Computed values

Within PBEsol+SOC, Si4GeSn3 (Cm, monoclinic) ([100] axis strained uniaxially by -1%) is found to have an electronic density of states near the Fermi level (within about 0.2 eV) of 0.043 states/eV per atom.
Within DFT (r2SCAN), tantalum zinc aluminum nitride (Ta4ZnAlN2) (P-6m2, hexagonal) (lattice parameters set to V4ZnAlN2 values) is found to have an electronic density of states near the Fermi level (within about 0.2 eV) of 0.379 states/eV per atom.
Within r2SCAN+SOC, GeSi5C2 (Pmm2, orthorhombic) ([100] axis strained uniaxially by +1.2%) (remark: doubtful: the average over energy may be far from the value at the Fermi level itself, and can even change the other way) is found to have an electronic density of states near the Fermi level (within about 0.2 eV) of 0.034 states/eV per atom.
Within DFT (PBEsol), In4NAs2Bi (R3m) (on the lattice of In4NAs2Sb) is found to have an electronic density of states near the Fermi level (within about 0.2 eV) of 0.169 states/eV per atom.
hafnium tungsten titanium silicide (HfWTi2Si4) (Pm, monoclinic) was studied in DFT (PBEsol), where its electronic density of states near the Fermi level (within about 0.2 eV) equals 0.516 states/eV per atom, its polycrystalline shear modulus in the Voigt-Reuss-Hill approximation equals 99.74 GPa, its E_Hill equals 251.6 GPa, its polycrystalline Poisson's ratio ν (Hill average) equals 0.262, its polycrystalline longitudinal elastic wave velocity vl equals 6.212 km/s and its aggregate shear-wave velocity VS equals 3.530 km/s.
Ti4CuAg intermetallic (Cmmm, orthorhombic) was studied in HISS+SOC, where its electronic density of states near the Fermi level (within about 0.2 eV) equals 0.302 states/eV per atom.
Within DFT (r2SCAN), AgAl (P4/mmm) is found to have an electronic density of states near the Fermi level (within about 0.2 eV) of 0.332 states/eV per atom, an average band velocity magnitude at EF of 10.19 10⁵ m/s, a Drude ħω_p (rms average over x, y and z) of 8.219 eV, an in-plane Drude plasma frequency of 8.188 eV, an intraband plasma frequency ωp (E ∥ c) of 8.282 eV and a ρ × λ (directional average) of 8.685 10⁻¹⁶ Ω m².
Within DFT (PBEsol), titanium nickel silicide (TiNiSi4) (R-3m, rhombohedral) is found to have an electronic density of states near the Fermi level (within about 0.2 eV) of 0.353 states/eV per atom, a polycrystalline shear modulus in the Voigt-Reuss-Hill approximation of 80.89 GPa, an E_Hill of 204.0 GPa, an elastic stiffness coefficient c11 of 229.9 GPa, an elastic stiffness coefficient c12 of 112.6 GPa and an elastic stiffness coefficient c13 of 73.86 GPa.
RuNiZn2 intermetallic (P4/mmm, tetragonal) was studied in hybrid DFT (HSE06), where its electronic density of states near the Fermi level (within about 0.2 eV) equals 0.677 states/eV per atom, its average band velocity magnitude at EF equals 4.269 10⁵ m/s, its elastic stiffness coefficient c11 equals 168.9 GPa, its elastic stiffness coefficient c12 equals 191.0 GPa, its elastic stiffness coefficient c13 equals 153.3 GPa and its elastic stiffness coefficient c33 equals 218.8 GPa.
Within hybrid DFT (HSE06), TiVGe (P4/nmm) (+3.6% shear strain between [001] and [110]) is found to have an electronic density of states near the Fermi level (within about 0.2 eV) of 0.432 states/eV per atom, a strain energy Es of 5.992 meV/atom and a shear stress τ of 3.597 GPa.
titanium gallium nitride (Ti2GaN) (R-3m, rhombohedral) (under 20 GPa) was studied in rev-vdW-DF2, where its electronic density of states near the Fermi level (within about 0.2 eV) equals 0.348 states/eV per atom and its average band velocity magnitude at EF equals 3.800 10⁵ m/s.
Within hybrid DFT (HSE06), CuPd2Sn intermetallic (Fm-3m, cubic) (lattice parameters set to HfPd2Sn values) is found to have an electronic density of states near the Fermi level (within about 0.2 eV) of 0.342 states/eV per atom and an average band velocity magnitude at EF of 10.58 10⁵ m/s.
Within revTPSS, niobium tantalum tungsten silicide (NbTaW2Si2) (Fmm2, orthorhombic) (lattice parameters set to HfTaW2Si2 values) is found to have an electronic density of states near the Fermi level (within about 0.2 eV) of 0.778 states/eV per atom.
TiNbWAl intermetallic (P4mm, tetragonal) (under 5 GPa) was studied in WC, where its electronic density of states near the Fermi level (within about 0.2 eV) equals 0.552 states/eV per atom and its average band velocity magnitude at EF equals 2.850 10⁵ m/s.
NbAl (Fd-3m) was studied in r2SCAN+SOC, where its electronic density of states near the Fermi level (within about 0.2 eV) equals 0.671 states/eV per atom.
Within DFT (LDA), Ta5Fe intermetallic (P4/mmm, tetragonal) (-2.4% (100) biaxial strain) is found to have an electronic density of states near the Fermi level (within about 0.2 eV) of 0.891 states/eV per atom, a DOS spin polarization near EF of 1.41 % and a maximum local spin moment of 0.259 μ_B.
Within TM, Ni2CuAl3 (P-3m1) (on the lattice of Pd2CuAl3) is found to have an electronic density of states near the Fermi level (within about 0.2 eV) of 0.295 states/eV per atom.
PdPtAgGa (I4/mmm) (-2% biaxial strain in the (001) plane) was studied in r2SCAN+D3(BJ)+SOC, where its electronic density of states near the Fermi level (within about 0.2 eV) equals 0.235 states/eV per atom, its strain energy Es equals 6.349 meV/atom and its avg. in-plane stress (+ = tension) equals -3.443 GPa.
Within WC, ZrTiAg intermetallic (I4mm, tetragonal) is found to have an electronic density of states near the Fermi level (within about 0.2 eV) of 0.742 states/eV per atom and an average band velocity magnitude at EF of 3.128 10⁵ m/s.
Within optB88-vdW, gold copper gallium arsenide (Au4CuGaAs) (P4/mmm, tetragonal) is found to have an electronic density of states near the Fermi level (within about 0.2 eV) of 0.344 states/eV per atom.
zirconium nickel silicide (Zr2NiSi2) (P4/mbm, tetragonal) was studied in DFT (PBEsol), where its electronic density of states near the Fermi level (within about 0.2 eV) equals 0.472 states/eV per atom, its polycrystalline shear modulus in the Voigt-Reuss-Hill approximation equals 90.14 GPa, its E_Hill equals 228.1 GPa, its elastic stiffness coefficient c11 equals 234.4 GPa, its elastic stiffness coefficient c12 equals 109.8 GPa and its elastic stiffness coefficient c13 equals 131.0 GPa.
Within WC, yttrium zirconium nitride (YZr2N3) (P-3m1, trigonal) is found to have an electronic density of states near the Fermi level (within about 0.2 eV) of 0.273 states/eV per atom.
Within optB86b-vdW, VSn2S3Se3 (R3, rhombohedral) (+2.4% (0001) biaxial strain, out-of-plane dimension fixed) is found to have an electronic density of states near the Fermi level (within about 0.2 eV) of 0.300 states/eV per atom.
Within WC, platinum telluride (Pt2Te) (P6_3/mmc, hexagonal) is found to have an electronic density of states near the Fermi level (within about 0.2 eV) of 0.484 states/eV per atom.
L10 CoPt (P4/mmm) was studied in DFT (LDA), where its electronic density of states near the Fermi level (within about 0.2 eV) equals 1.131 states/eV per atom, its average band velocity magnitude at EF equals 4.002 10⁵ m/s, its DOS spin polarization near EF equals -52.32 % and its maximum local spin moment equals 1.762 μ_B. In the lab, it shows an ordered moment of 1.7 μB (for Co, on a powder).
Within rSCAN, iridium sulfide (IrS2) (P4_2/mnm, tetragonal) is found to have an electronic density of states near the Fermi level (within about 0.2 eV) of 0.873 states/eV per atom.
damiaoite (PtIn2) (+2.4% (111) biaxial strain, out-of-plane dimension fixed) was studied in DFT (r2SCAN), where its electronic density of states near the Fermi level (within about 0.2 eV) equals 0.380 states/eV per atom, its average band velocity magnitude at EF equals 11.45 10⁵ m/s, its strain energy Es equals 17.38 meV/atom and its avg. in-plane stress (+ = tension) equals 4.949 GPa.
Within DFT (r2SCAN), La6Cd3In intermetallic (Pmm2, orthorhombic) (lattice parameters set to La6Tl3In values) (remark: doubtful) is found to have an electronic density of states near the Fermi level (within about 0.2 eV) of 1.156 states/eV per atom.
hafnium nitride (Hf2N) (R-3m, rhombohedral) was studied in WC, where its electronic density of states near the Fermi level (within about 0.2 eV) equals 0.724 states/eV per atom and its average band velocity magnitude at EF equals 3.829 10⁵ m/s.
Within WC+SOC, rock-salt ScSe (Fm-3m) (+1.5% biaxial strain in the (110) plane) is found to have an electronic density of states near the Fermi level (within about 0.2 eV) of 0.648 states/eV per atom and an average band velocity magnitude at EF of 6.194 10⁵ m/s.
Ti3NbAl4 intermetallic (Pm, monoclinic) was studied in DFT (LDA), where its electronic density of states near the Fermi level (within about 0.2 eV) equals 0.655 states/eV per atom.
VCu intermetallic (Cmmm, orthorhombic) (lattice parameters set to VIr values) was studied in hybrid DFT (HSE06), where its electronic density of states near the Fermi level (within about 0.2 eV) equals 0.700 states/eV per atom and its average band velocity magnitude at EF equals 2.781 10⁵ m/s.